First-principles data

Task: estimate the HSE03 result for AlB3N4 (space group Imm2).
Answer: calculated minimum direct band gap 4.023 eV

Q: What does PBE give for CoRh2CuAl8 (space group Cmmm)?
A: The mass density is 4.596 g/cc, the mean nearest-neighbor separation is 2.500 Å, the lattice constant a is 5.458 Å, the b is 8.500 Å, the lattice parameter c is 8.476 Å and the mean distance between the cobalt site and the 10 closest atoms is 2.543 Å.

Q: What does SevenNet-0 (machine-learned potential) give for LiBiO3 (space group R-3c)?
A: The isotropic shear modulus μ (Hill approximation) is 51.38 GPa, the aggregate Young's modulus Y (VRH) is 131.3 GPa, the elastic stiffness constant C11 is 178.2 GPa, the elastic stiffness constant C12 is 73.47 GPa, the elastic stiffness constant C13 is 66.37 GPa and the elastic stiffness constant C33 is 129.6 GPa.

Task: estimate the PW91 result for a sheet of ScFeCl6 (-1% biaxial strain in its plane).
Answer: magnetic moment 0.6 μB per atom

Task: estimate the PBE+U result for Cs2MnZnF6 (space group P4/mmm).
Answer: lattice constant a 4.353 Å and lattice parameter c 8.663 Å

Q: What does PBEsol give for HfTi3O8 (space group Cm)?
A: The lattice constant a is 12.46 Å, the b is 3.810 Å, the lattice parameter c is 6.644 Å, the mass density is 4.959 g/cc, the mean nearest-neighbor separation is 1.880 Å and the β angle of the conventional unit cell is 107.1 degrees.

Q: What does PBE+D3(BJ) give for CuYCl4 (space group P2/m)?
A: The average volume per atom is 24 Å³/atom.

Task: estimate the r2SCAN result for SnSi6C7 (space group R3m) (+3% biaxial strain in the (0001) plane, other dimensions held).
Answer: calculated bandgap energy 1.3 eV

Q: What does PBE give for TaSiCSn (space group Pmm2) (at 5 gigapascals)?
A: The density of states within about 0.2 eV of the Fermi energy is 0.527 states/eV per atom.

Task: estimate the PBE result for SnTiSi2O8 (space group I-4m2).
Answer: calculated minimum direct band gap 3.034 eV

Q: What does HSE06@PBE give for Zn2STe (space group P3m1)?
A: The calculated minimum direct band gap is 1.205 eV.

Q: What does PBE give for LaYGa2O6 (space group P4/mmm) (constrained to the LaYAl2O6 lattice)?
A: The isotropic shear modulus μ (Hill approximation) is 127.1 GPa, the aggregate Young's modulus Y (VRH) is 328.0 GPa, the elastic stiffness constant C11 is 448.9 GPa, the elastic stiffness constant C12 is 171.3 GPa and the elastic stiffness constant C13 is 163.5 GPa.

Task: estimate the LDA result for B2 RuAl (space group Pm-3m) ([001] axis strained uniaxially by -1.5%).
Answer: average volume per atom 13 Å³/atom
When unstrained RuAl (Pm-3m) is measured, the volume is 13.39 Å³/atom (diffraction).

Task: estimate the r2SCAN result for BaAl2HfO6 (space group P4/mmm) (at 2.5 gigapascals).
Answer: electron band mass 0.57 m_0

Task: estimate the PBE result for Ge2N2O (space group Cmc2_1) (under biaxial strain of +1% in the (001) plane).
Answer: maximum distance from O to its first-shell neighbors 1.797 Å and strain component in the direction normal to (001) -0.213 %

Task: estimate the PBEsol result for bcc Ta.
Answer: density of states within about 0.2 eV of the Fermi energy 1.306 states/eV per atom, Fermi-surface average of v_F 6.127 10⁵ m/s, isotropic shear modulus μ (Hill approximation) 70.35 GPa, aggregate Young's modulus Y (VRH) 189.8 GPa, elastic stiffness constant C11 291.1 GPa and elastic stiffness constant C12 168.4 GPa
When it is measured, the shear modulus is 70 GPa, the Young's modulus is 185 GPa (bcc), the C11 is 267 GPa (bcc) and the C12 is 161 GPa (bcc).